Relaxed structures from a DFT study of Ta on C's site in Si2CN4 (Aea2)

They can include metastable forms and reference structures, such as a clean host or a free molecule. Learned potentials proposed many of the starting structures, and made any amorphous part.

A periodic cell (C23N96Si48Ta, charge -2, atomic moments summing to 0.6 μB), relaxed in r2SCAN:
168
Lattice="0 -13.9259 0 0 0 -14.5487 10.9346 -6.963 -7.2743" pbc="T T T"
N 10.235 -17.001 -21.076
Si 7.652 -18.09 -19.394
Si 10.388 -16.749 -19.393
Si 8.768 -9.796 -19.424
N 8.405 -8.167 -19.164
C 8.213 -6.978 -19.179
N 7.999 -5.793 -19.117
N 10.727 -15.133 -19.038
N 7.525 -10.732 -18.653
N 10.268 -10.181 -18.662
N 8.872 -17.127 -18.644
Si 8.719 -16.757 -16.973
Si 7.678 -11.104 -16.983
Si 4.936 -9.786 -16.971
Si 10.419 -9.791 -16.994
Si 5.971 -4.135 -16.968
N 8.354 -15.126 -16.711
C 8.2 -13.93 -16.748
N 8.051 -12.734 -16.724
N 5.353 -8.164 -16.723
N 10.777 -8.161 -16.737
C 5.488 -6.966 -16.745
N 5.636 -5.771 -16.709
N 7.494 -17.708 -16.22
N 10.233 -17.116 -16.22
N 6.168 -10.747 -16.226
N 3.429 -10.111 -16.229
N 8.904 -10.146 -16.23
N 4.767 -3.174 -16.219
Si 4.906 -16.732 -14.552
Si 0.513 -11.06 -14.551
Si 3.276 -9.758 -14.556
Si 8.741 -9.78 -14.555
Si 2.23 -4.164 -14.559
Si 7.639 -18.065 -14.546
Si 10.385 -16.75 -14.547
Si 6.005 -11.104 -14.549
C 2.909 -6.921 -14.355
N 2.863 -5.718 -14.366
N 5.339 -15.119 -14.278
N 10.751 -15.116 -14.295
Ta 1.383 -14.01 -14.303
C 5.492 -13.925 -14.311
C 10.923 -13.922 -14.319
N 5.658 -12.731 -14.277
N 0.144 -12.649 -14.302
N 8.363 -8.152 -14.3
N 2.993 -8.118 -14.283
C 8.192 -6.959 -14.321
N 8.022 -5.766 -14.282
N 0.262 -1.502 -14.256
N 6.125 -17.711 -13.798
N 8.867 -17.104 -13.799
N 7.524 -10.743 -13.799
N 2.038 -10.644 -13.793
N 4.789 -10.144 -13.799
N 10.253 -10.133 -13.799
N 0.671 -4.101 -13.807
N 3.379 -3.108 -13.805
C 2.504 -13.929 -12.286
Si 8.709 -16.748 -12.121
Si 2.198 -11.13 -12.143
Si 7.669 -11.095 -12.119
Si 4.921 -9.783 -12.124
Si 10.407 -9.774 -12.118
Si 0.56 -4.225 -12.102
Si 5.963 -4.13 -12.121
Si 3.227 -2.721 -12.119
C 10.927 -20.877 -11.882
N 8.323 -15.118 -11.884
C 8.183 -13.921 -11.896
N 8.045 -12.724 -11.853
N 5.321 -8.156 -11.858
N 10.771 -8.147 -11.865
C 5.458 -6.958 -11.885
N 5.602 -5.762 -11.851
N 2.912 -15.049 -11.783
N 2.625 -12.717 -11.841
C 0.001 -6.987 -11.728
N 0.206 -5.804 -11.606
N 7.489 -17.713 -11.375
N 10.224 -17.091 -11.376
N 0.679 -10.741 -11.374
N 6.151 -10.741 -11.375
N 3.408 -10.12 -11.375
N 8.889 -10.132 -11.372
N 2.062 -3.784 -11.375
N 4.761 -3.151 -11.38
Si 7.648 -18.093 -9.7
Si 4.928 -16.726 -9.708
Si 10.373 -16.736 -9.693
Si 0.528 -11.112 -9.709
Si 5.985 -11.103 -9.701
Si 3.252 -9.779 -9.705
Si 8.753 -9.807 -9.68
Si 2.216 -4.132 -9.704
C 5.47 -13.922 -9.454
C 10.913 -13.927 -9.497
C 8.218 -6.986 -9.456
N 7.989 -5.803 -9.476
C 0.004 -0.004 -9.477
N 5.342 -15.119 -9.399
N 10.578 -15.081 -9.439
N 0.149 -12.734 -9.415
N 5.623 -12.727 -9.428
N 8.425 -8.172 -9.398
N 2.891 -8.148 -9.416
C 2.748 -6.951 -9.445
N 2.609 -5.753 -9.405
N 6.134 -17.719 -8.952
N 7.495 -10.74 -8.952
N 8.865 -17.141 -8.944
N 2.03 -10.73 -8.938
N 10.229 -10.264 -8.946
N 4.766 -10.138 -8.946
N 0.699 -3.783 -8.946
N 3.421 -3.161 -8.944
Si 8.712 -16.751 -7.273
Si 2.188 -11.094 -7.265
Si 7.668 -11.108 -7.28
Si 10.483 -9.918 -7.26
Si 4.925 -9.78 -7.271
Si 0.54 -4.137 -7.272
Si 5.984 -4.138 -7.272
Si 3.266 -2.805 -7.271
C 8.125 -13.943 -7.071
N 2.885 -15.108 -7.006
N 8.237 -15.142 -7.047
C 2.723 -13.914 -7.036
N 2.559 -12.72 -7.006
N 7.997 -12.745 -7.037
N 5.287 -8.15 -7.014
C 5.444 -6.956 -7.04
N 0.157 -5.766 -7.009
N 5.594 -5.761 -7.005
N 7.501 -17.731 -6.52
N 0.674 -10.736 -6.511
N 6.157 -10.73 -6.525
N 8.914 -10.187 -6.536
N 3.413 -10.135 -6.514
N 2.051 -3.777 -6.523
N 4.774 -3.167 -6.517
Si 4.928 -16.725 -4.836
Si 0.528 -11.092 -4.827
Si 6.007 -11.093 -4.848
Si 3.255 -9.786 -4.829
Si 2.222 -4.117 -4.839
N 5.367 -15.111 -4.624
C 5.493 -13.914 -4.626
N 0.131 -12.718 -4.585
N 5.653 -12.72 -4.593
N 2.901 -8.145 -4.584
C 2.752 -6.948 -4.619
N 2.607 -5.751 -4.604
N 6.139 -17.714 -4.097
N 2.036 -10.738 -4.083
N 4.785 -10.132 -4.103
N 0.694 -3.781 -4.112
N 3.415 -3.135 -4.088
Si 2.202 -11.146 -2.384
Si 0.567 -4.156 -2.435
Si 3.244 -2.699 -2.396
N 3.015 -15.015 -2.178
N 0.308 -5.809 -2.232
N 2.623 -12.717 -2.128
C 2.428 -13.943 -1.732
N 0.696 -10.638 -1.676
N 2.05 -3.759 -1.675

A periodic cell (C23N96Si48Ta, charge -2, atomic moments summing to 0.6 μB), relaxed in r2SCAN with forces of up to 0.16 eV/Å left:
168
Lattice="0 -13.9259 0 0 0 -14.5487 10.9346 -6.963 -7.2743" pbc="T T T"
N 10.808 -19.646 -21.489
N 10.248 -17.001 -21.095
N 8.688 -8.056 -19.801
C 8.38 -6.801 -19.72
Si 8.818 -9.759 -19.519
Si 7.641 -18.181 -19.37
Si 10.363 -16.754 -19.415
N 10.669 -15.134 -19.038
C 10.912 -13.956 -18.983
N 7.849 -5.908 -18.99
N 8.867 -17.171 -18.651
N 10.28 -10.172 -18.671
N 7.521 -10.547 -18.645
Si 8.71 -16.716 -17.001
Si 7.696 -11.019 -16.999
Si 4.931 -9.756 -16.968
Si 10.426 -9.757 -17.01
Si 5.981 -4.111 -16.959
C 10.917 -20.843 -16.771
N 8.334 -15.07 -16.791
C 8.203 -13.869 -16.834
N 8.07 -12.669 -16.833
N 10.763 -8.112 -16.802
N 5.278 -8.12 -16.715
C 5.443 -6.924 -16.721
N 5.594 -5.731 -16.659
N 7.496 -17.656 -16.219
N 10.223 -17.053 -16.224
N 6.182 -10.694 -16.222
N 3.425 -10.149 -16.227
N 8.925 -10.101 -16.214
N 4.77 -3.133 -16.214
Si 2.269 -4.243 -14.556
Si 7.661 -18.011 -14.547
Si 4.911 -16.712 -14.537
Si 10.38 -16.692 -14.545
Si 0.459 -11.186 -14.531
Si 6.034 -11.073 -14.545
Si 3.234 -9.831 -14.544
Si 8.759 -9.727 -14.539
C 2.868 -7.01 -14.354
N 2.916 -5.806 -14.404
N 5.256 -15.08 -14.261
N 10.761 -15.061 -14.301
C 5.483 -13.898 -14.316
N 5.723 -12.715 -14.314
N 8.395 -8.095 -14.302
C 8.22 -6.902 -14.322
N 8.05 -5.71 -14.294
N 0.09 -1.569 -14.268
N 2.84 -8.212 -14.249
N 6.149 -17.663 -13.804
N 8.872 -17.044 -13.788
N 2.026 -10.806 -13.81
N 7.537 -10.684 -13.78
N 4.772 -10.155 -13.809
N 10.264 -10.084 -13.773
N 0.73 -4.183 -13.795
N 3.406 -3.179 -13.79
Si 8.695 -16.728 -12.092
Si 2.173 -11.129 -12.134
Si 7.703 -11.035 -12.089
Si 4.922 -9.775 -12.136
Si 10.421 -9.749 -12.079
Si 0.567 -4.246 -12.091
Si 5.991 -4.14 -12.136
Si 3.262 -2.815 -12.115
N 5.526 -5.755 -11.974
C 8.219 -13.877 -11.87
N 5.293 -8.152 -11.866
C 5.426 -6.953 -11.933
N 2.902 -15.122 -11.809
N 8.325 -15.081 -11.849
C 2.714 -13.933 -11.85
N 2.557 -12.738 -11.797
N 8.119 -12.671 -11.841
N 10.895 -8.147 -11.818
N 0.215 -5.817 -11.557
N 7.499 -17.737 -11.376
N 10.223 -17.092 -11.367
N 0.671 -10.727 -11.377
N 6.154 -10.727 -11.39
N 3.407 -10.149 -11.389
N 2.072 -3.805 -11.358
N 4.788 -3.165 -11.373
N 8.886 -10.021 -11.333
Si 7.665 -18.31 -9.72
Si 4.988 -16.756 -9.697
Si 10.351 -16.828 -9.664
Si 0.506 -11.065 -9.703
Si 6.001 -11.089 -9.718
Si 3.256 -9.766 -9.72
N 7.882 -6.054 -9.733
Si 2.23 -4.118 -9.679
Si 8.792 -9.712 -9.594
C 5.495 -13.928 -9.489
N 5.606 -12.726 -9.509
N 2.903 -8.129 -9.473
N 10.575 -15.175 -9.357
N 5.381 -15.128 -9.416
N 0.137 -12.687 -9.396
C 2.75 -6.933 -9.444
N 2.597 -5.739 -9.351
N 6.155 -17.78 -8.952
N 2.023 -10.702 -8.951
N 7.488 -10.704 -8.955
N 10.231 -10.453 -8.958
N 4.759 -10.148 -8.961
N 3.451 -3.141 -8.951
N 8.869 -17.297 -8.941
N 8.759 -8.141 -8.896
C 8.5 -6.804 -8.857
N 0.714 -3.721 -8.94
Si 8.7 -16.853 -7.291
Si 7.646 -11.203 -7.313
Si 2.185 -11.059 -7.276
Si 10.504 -10.06 -7.286
Si 4.942 -9.783 -7.289
Si 5.986 -4.171 -7.271
Si 0.545 -4.078 -7.266
Si 3.3 -2.772 -7.281
C 8.004 -14.067 -7.17
N 7.799 -12.881 -7.204
N 8.16 -15.259 -7.093
C 2.736 -13.879 -7.054
Ta 9.679 -7.185 -7.074
N 2.924 -15.068 -7.033
N 2.548 -12.688 -7.017
N 5.316 -8.162 -7.019
C 5.407 -6.96 -7.036
C 0.002 -6.904 -7.047
N 5.472 -5.758 -6.982
N 0.178 -5.712 -7.011
N 7.51 -17.837 -6.509
N 0.673 -10.691 -6.525
N 6.157 -10.744 -6.531
N 8.958 -10.46 -6.524
N 3.421 -10.115 -6.527
N 2.067 -3.726 -6.535
N 4.809 -3.128 -6.522
Si 2.231 -4.109 -4.868
Si 4.949 -16.697 -4.84
Si 0.514 -11.072 -4.85
Si 6.037 -11.036 -4.844
Si 3.259 -9.761 -4.849
C 2.777 -6.93 -4.651
N 2.673 -5.73 -4.665
N 5.297 -15.054 -4.588
C 0.05 -13.908 -4.603
C 5.532 -13.87 -4.59
N 0.179 -12.71 -4.626
N 2.887 -8.131 -4.587
N 5.768 -12.686 -4.533
N 6.141 -17.685 -4.085
N 2.035 -10.719 -4.105
N 4.774 -10.122 -4.1
N 0.702 -3.817 -4.121
N 3.422 -3.128 -4.101
Si 0.58 -4.274 -2.46
Si 2.188 -11.105 -2.425
Si 3.243 -2.81 -2.411
N 0.464 -5.957 -2.32
C 2.712 -13.926 -2.197
N 2.604 -12.727 -2.219
C 0.044 -7.083 -2.222
N 2.852 -15.121 -2.142
N 0.693 -10.758 -1.671
N 2.068 -3.835 -1.68

A periodic cell (C11N48Si24Ta, charge -3), relaxed in r2SCAN with forces of up to 0.23 eV/Å left:
84
Lattice="10.9346 0 0 5.4673 -6.963 -7.2743 5.4673 6.963 -7.2743" pbc="T T T"
Ta 20.605 -0.137 -14.319
C 16.345 0.039 -14.312
C 19.391 0.27 -12.581
N 19.575 -1.061 -12.539
N 13.839 -1.142 -11.819
C 13.696 0.058 -11.841
N 13.591 1.264 -11.78
N 18.819 1.064 -11.711
Si 13.148 -4.336 -9.708
Si 7.696 -4.054 -9.722
Si 15.849 -2.866 -9.67
Si 10.447 -2.809 -9.71
Si 16.95 2.753 -9.707
Si 11.46 2.876 -9.704
Si 8.702 4.168 -9.71
Si 14.251 4.269 -9.589
C 10.94 0.037 -9.494
N 11.092 1.234 -9.476
N 10.796 -1.161 -9.442
N 16.049 -1.212 -9.382
C 16.395 -0.056 -9.442
N 16.723 1.098 -9.432
N 11.644 -3.787 -8.94
N 17.145 -3.717 -8.933
N 14.37 -3.335 -8.932
N 8.934 -3.149 -8.928
N 7.516 3.187 -8.943
N 12.951 3.267 -8.946
N 15.692 3.576 -8.939
N 10.221 3.819 -8.942
Si 11.469 -4.125 -7.261
Si 14.194 -2.894 -7.279
Si 8.744 -2.81 -7.25
Si 7.724 2.776 -7.277
Si 13.112 2.773 -7.3
Si 15.963 3.953 -7.252
Si 10.386 4.176 -7.264
Si 5.97 -4.174 -7.246
C 13.482 -0.097 -7.185
N 13.243 1.083 -7.227
N 8.422 1.222 -7.153
N 13.669 -1.285 -7.11
C 8.365 0.017 -7.099
N 5.419 -5.683 -7.015
N 10.956 -5.722 -7.008
N 8.329 -1.185 -6.995
N 10.763 5.802 -7.011
N 5.55 5.44 -6.886
N 12.992 -3.859 -6.506
N 7.529 -3.767 -6.504
N 10.273 -3.118 -6.495
N 15.741 -3.031 -6.533
N 6.188 2.812 -6.54
N 11.616 3.218 -6.519
N 14.424 3.477 -6.502
N 8.868 3.833 -6.509
Si 14.271 4.252 -4.964
Si 13.135 -4.272 -4.818
Si 7.689 -4.075 -4.816
Si 4.908 -2.792 -4.846
Si 10.414 -2.764 -4.804
Si 5.997 2.773 -4.835
Si 11.508 2.911 -4.831
Si 8.695 4.171 -4.825
N 10.827 -1.128 -4.582
C 11.03 0.063 -4.587
N 11.265 1.247 -4.555
C 5.398 0.012 -4.461
N 5.262 -1.187 -4.447
N 5.496 1.21 -4.404
N 11.612 -3.779 -4.092
N 6.15 -3.745 -4.102
N 3.403 -3.202 -4.1
N 8.869 -3.033 -4.057
N 7.506 3.17 -4.091
N 12.993 3.385 -4.093
N 4.803 3.812 -4.105
N 10.227 3.797 -4.092
N 7.893 0.957 -2.457
C 2.737 0.052 -2.272
N 2.623 1.254 -2.31
N 2.873 -1.148 -2.215
N 8.741 -1.124 -1.616
C 8.498 0.205 -1.568

A periodic cell (C23N96Si48Ta, charge +1), relaxed in r2SCAN with forces of up to 0.18 eV/Å left:
168
Lattice="0 -13.9259 0 0 0 -14.5487 10.9346 -6.963 -7.2743" pbc="T T T"
N 10.26 -17.072 -21.09
N 8.793 -7.951 -19.757
Si 8.851 -9.761 -19.488
Si 7.629 -18.006 -19.363
Si 10.41 -16.766 -19.416
C 8.326 -6.864 -19.326
N 10.768 -15.152 -19.104
C 10.93 -13.969 -18.992
N 7.925 -5.788 -19.026
N 7.537 -10.478 -18.659
N 10.31 -10.145 -18.684
N 6.139 -17.629 -18.627
N 8.89 -17.108 -18.648
Si 8.727 -16.653 -16.985
Si 7.713 -10.976 -16.998
Si 4.914 -9.756 -16.961
Si 10.453 -9.731 -17.004
C 8.232 -13.81 -16.85
N 8.114 -12.61 -16.861
N 10.799 -8.088 -16.862
Si 5.996 -4.093 -16.95
C 10.929 -20.821 -16.755
N 8.354 -15.012 -16.803
N 5.199 -8.106 -16.688
C 5.437 -6.923 -16.733
N 5.687 -5.742 -16.733
N 7.512 -17.615 -16.224
N 10.24 -17.006 -16.233
N 6.194 -10.672 -16.237
N 3.417 -10.212 -16.233
N 8.935 -10.04 -16.229
N 4.767 -3.153 -16.208
Si 7.685 -17.973 -14.55
Si 10.405 -16.646 -14.556
Si 0.436 -11.246 -14.565
Si 6.049 -11.092 -14.568
Si 2.299 -4.342 -14.551
Si 4.903 -16.722 -14.533
Si 3.205 -9.936 -14.549
Si 8.765 -9.679 -14.548
N 5.812 -12.752 -14.36
N 2.877 -5.924 -14.383
N 0.254 -1.59 -14.378
N 10.801 -15.029 -14.287
C 5.496 -13.916 -14.329
N 8.395 -8.053 -14.303
C 2.808 -7.13 -14.333
C 8.246 -6.856 -14.322
N 8.101 -5.661 -14.282
N 5.191 -15.081 -14.243
N 2.753 -8.331 -14.225
N 6.162 -17.656 -13.807
N 8.885 -16.983 -13.8
N 2.002 -10.959 -13.822
N 7.543 -10.649 -13.799
N 4.752 -10.227 -13.821
N 10.271 -10.038 -13.78
N 0.743 -4.219 -13.773
N 3.413 -3.262 -13.787
Si 4.909 -9.8 -12.166
Si 8.729 -16.655 -12.117
Si 2.173 -11.201 -12.12
Si 7.711 -11.008 -12.122
Si 10.458 -9.715 -12.099
Si 0.58 -4.284 -12.058
Si 6.003 -4.137 -12.149
Si 3.26 -2.873 -12.12
N 5.257 -8.156 -11.95
C 5.459 -6.966 -11.955
C 8.26 -13.823 -11.863
N 5.675 -5.779 -11.898
N 2.865 -15.187 -11.847
N 8.355 -15.027 -11.816
C 2.692 -13.997 -11.832
N 8.175 -12.616 -11.845
N 10.904 -8.121 -11.773
N 2.52 -12.806 -11.735
N 0.148 -5.822 -11.526
N 7.512 -17.664 -11.389
N 10.237 -17.064 -11.376
N 0.666 -10.783 -11.376
N 6.172 -10.706 -11.399
N 3.404 -10.192 -11.41
N 4.788 -3.192 -11.376
N 8.903 -9.98 -11.343
N 2.085 -3.867 -11.347
Si 7.633 -18.068 -9.738
Si 10.397 -16.828 -9.681
Si 4.95 -16.725 -9.712
Si 0.507 -11.057 -9.683
Si 6.017 -11.077 -9.733
Si 3.26 -9.779 -9.741
Si 2.234 -4.144 -9.655
Si 8.849 -9.816 -9.639
N 7.917 -5.885 -9.647
N 5.35 -15.102 -9.457
C 5.546 -13.912 -9.491
N 5.76 -12.725 -9.467
N 2.936 -8.133 -9.532
C 8.346 -6.962 -9.402
C 2.761 -6.943 -9.443
N 10.654 -15.211 -9.287
N 0.102 -12.665 -9.332
N 2.599 -5.755 -9.288
N 2.031 -10.699 -8.958
N 7.508 -10.632 -8.953
N 10.278 -10.445 -8.954
N 4.771 -10.158 -8.975
N 8.846 -8.059 -9.01
N 6.154 -17.723 -8.942
N 8.893 -17.259 -8.931
N 0.714 -3.716 -8.942
N 3.446 -3.139 -8.949
Si 8.731 -16.795 -7.275
Si 7.675 -11.141 -7.309
Si 2.192 -11.049 -7.283
Si 10.582 -10.128 -7.288
Si 4.947 -9.782 -7.304
Si 0.54 -4.061 -7.264
Si 5.979 -4.13 -7.255
Si 3.288 -2.75 -7.282
N 8.042 -12.777 -7.156
N 10.588 -19.711 -7.128
N 8.239 -15.182 -7.091
C 8.146 -13.981 -7.144
N 5.391 -8.157 -7.082
Ta 9.788 -7.417 -7.109
C 5.464 -6.953 -7.063
N 2.927 -15.052 -7.031
C 2.739 -13.862 -7.045
N 2.552 -12.673 -7
C 0 -6.869 -7.031
N 5.58 -5.754 -6.986
N 0.131 -5.672 -6.987
N 8.972 -10.245 -6.577
N 7.519 -17.777 -6.505
N 0.68 -10.668 -6.539
N 6.184 -10.731 -6.538
N 3.437 -10.101 -6.538
N 2.067 -3.714 -6.54
N 4.8 -3.113 -6.515
Si 0.52 -11.053 -4.873
Si 3.264 -9.753 -4.857
Si 2.238 -4.11 -4.88
Si 4.921 -16.655 -4.834
Si 6.043 -11.018 -4.846
C 2.771 -6.928 -4.65
N 2.67 -5.726 -4.653
N 5.26 -15.012 -4.591
C 0.051 -13.882 -4.601
C 5.549 -13.84 -4.589
N 0.124 -12.681 -4.634
N 2.884 -8.129 -4.595
N 5.856 -12.671 -4.534
N 2.04 -10.724 -4.121
N 4.781 -10.111 -4.102
N 0.708 -3.806 -4.127
N 3.418 -3.129 -4.091
Si 2.195 -11.155 -2.457
Si 0.615 -4.306 -2.489
Si 3.237 -2.84 -2.398
N 2.582 -12.782 -2.267
N 0.396 -5.963 -2.348
C 2.689 -13.979 -2.198
C 0.054 -7.106 -2.207
N 2.803 -15.173 -2.087
N 0.684 -10.833 -1.69
N 2.082 -3.904 -1.669

A periodic cell (C23N96Si48Ta, charge -3), relaxed in r2SCAN:
168
Lattice="0 -13.9259 0 0 0 -14.5487 10.9346 -6.963 -7.2743" pbc="T T T"
N 10.222 -16.831 -21.068
Si 7.667 -18.099 -19.397
Si 10.377 -16.687 -19.372
Si 8.763 -9.794 -19.425
C 8.201 -6.985 -19.162
N 8.355 -8.181 -19.135
N 8.004 -5.798 -19.099
C 10.92 -13.903 -18.979
N 10.671 -15.08 -18.918
N 7.529 -10.755 -18.65
N 10.264 -10.165 -18.662
N 8.863 -17.119 -18.635
Si 8.71 -16.775 -16.961
Si 7.679 -11.119 -16.977
Si 4.918 -9.819 -16.966
Si 10.419 -9.787 -16.995
Si 5.957 -4.146 -16.974
C 5.432 -6.979 -16.751
N 8.329 -15.147 -16.675
C 8.184 -13.951 -16.724
N 8.041 -12.752 -16.708
N 5.273 -8.175 -16.74
N 10.757 -8.158 -16.717
N 5.594 -5.784 -16.709
N 7.487 -17.742 -16.222
N 10.224 -17.137 -16.207
C 2.456 -14.152 -16.157
N 6.176 -10.738 -16.217
N 3.434 -10.226 -16.213
N 8.906 -10.161 -16.227
N 4.773 -3.143 -16.244
Si 4.917 -16.719 -14.568
Si 3.265 -9.75 -14.561
Si 8.744 -9.8 -14.552
Si 2.238 -4.098 -14.576
Si 7.634 -18.081 -14.545
Si 10.388 -16.783 -14.536
Si 5.99 -11.095 -14.539
Si 0.469 -10.978 -14.504
C 2.908 -6.885 -14.451
N 3.038 -8.081 -14.436
N 2.822 -5.683 -14.43
N 5.391 -15.115 -14.306
N 10.768 -15.149 -14.284
C 10.931 -13.955 -14.332
Ta 1.294 -13.873 -14.339
C 5.498 -13.917 -14.32
N 5.643 -12.72 -14.28
N 8.386 -8.167 -14.298
C 8.198 -6.975 -14.316
N 8.01 -5.785 -14.276
N 0.151 -1.384 -14.232
N 0.004 -12.498 -14.126
N 6.125 -17.712 -13.805
N 8.868 -17.128 -13.794
N 7.515 -10.744 -13.792
N 2.006 -10.546 -13.765
N 10.257 -10.169 -13.803
N 4.781 -10.124 -13.792
N 0.682 -4.01 -13.825
N 3.408 -3.095 -13.811
C 2.446 -13.875 -12.404
Si 8.716 -16.755 -12.121
Si 2.185 -11.134 -12.142
Si 7.656 -11.099 -12.112
Si 4.904 -9.767 -12.114
Si 10.415 -9.817 -12.122
Si 0.577 -4.167 -12.127
Si 5.95 -4.108 -12.123
Si 3.22 -2.625 -12.133
N 8.332 -15.121 -11.91
C 8.175 -13.927 -11.903
N 10.783 -8.188 -11.881
N 5.325 -8.139 -11.863
C 10.895 -6.989 -11.879
C 5.452 -6.939 -11.885
N 2.906 -14.977 -11.817
N 2.624 -12.694 -11.816
N 8.024 -12.731 -11.846
N 5.59 -5.742 -11.848
N 0.225 -5.76 -11.667
N 7.489 -17.709 -11.38
N 10.236 -17.087 -11.369
N 0.67 -10.682 -11.364
N 6.144 -10.723 -11.367
N 3.396 -10.087 -11.366
N 8.892 -10.15 -11.375
N 2.073 -3.745 -11.389
N 4.762 -3.115 -11.388
Si 7.654 -18.075 -9.703
Si 4.926 -16.712 -9.716
Si 10.372 -16.701 -9.687
Si 0.528 -11.108 -9.722
Si 5.976 -11.096 -9.694
Si 3.242 -9.778 -9.696
Si 8.751 -9.798 -9.687
Si 2.221 -4.121 -9.731
N 10.54 -15.027 -9.483
C 10.933 -13.888 -9.483
C 8.221 -6.969 -9.475
N 7.998 -5.785 -9.476
C 0.003 -0.002 -9.483
N 5.346 -15.113 -9.368
C 5.473 -13.917 -9.438
N 0.152 -12.734 -9.433
N 5.641 -12.723 -9.416
N 8.418 -8.158 -9.445
N 2.894 -8.144 -9.382
C 2.744 -6.948 -9.449
N 2.598 -5.751 -9.444
N 6.134 -17.719 -8.964
N 10.229 -10.236 -8.953
N 0.703 -3.783 -8.956
N 8.861 -17.112 -8.944
N 2.016 -10.724 -8.92
N 7.488 -10.72 -8.949
N 4.754 -10.14 -8.927
N 3.427 -3.174 -8.948
Si 8.691 -16.711 -7.272
Si 2.178 -11.127 -7.259
Si 7.674 -11.093 -7.278
Si 10.478 -9.827 -7.265
Si 0.545 -4.165 -7.289
Si 6.002 -4.159 -7.29
Si 3.27 -2.842 -7.275
Si 4.906 -9.802 -7.246
N 8.093 -15.133 -7.095
C 8.07 -13.93 -7.09
N 2.88 -15.147 -6.994
C 2.711 -13.954 -7.038
N 2.537 -12.761 -7.019
N 8.024 -12.726 -7.03
N 5.247 -8.17 -6.968
C 5.44 -6.981 -7.033
N 0.157 -5.796 -7.047
N 5.625 -5.791 -7.037
N 7.513 -17.74 -6.525
N 0.67 -10.774 -6.487
N 6.154 -10.745 -6.516
N 3.401 -10.186 -6.483
N 8.907 -10.165 -6.538
N 2.057 -3.826 -6.532
N 4.78 -3.213 -6.536
Si 4.943 -16.763 -4.864
Si 0.513 -11.142 -4.801
Si 6.011 -11.124 -4.842
Si 3.229 -9.868 -4.79
Si 2.231 -4.176 -4.848
N 5.402 -15.145 -4.693
C 5.5 -13.947 -4.649
N 0.041 -12.749 -4.567
N 5.635 -12.749 -4.577
C 2.701 -7.031 -4.602
N 2.59 -5.828 -4.63
N 2.805 -8.235 -4.527
N 6.146 -17.741 -4.105
N 4.78 -10.17 -4.095
N 0.703 -3.823 -4.117
N 3.436 -3.194 -4.12
N 2.045 -10.886 -4.045
N 3.055 -14.895 -2.508
Si 3.26 -2.636 -2.463
Si 0.584 -4.122 -2.419
Si 2.153 -11.252 -2.306
N 0.385 -5.785 -2.164
N 0.691 -10.581 -1.651
N 2.058 -3.654 -1.685
N 2.224 -12.818 -1.635
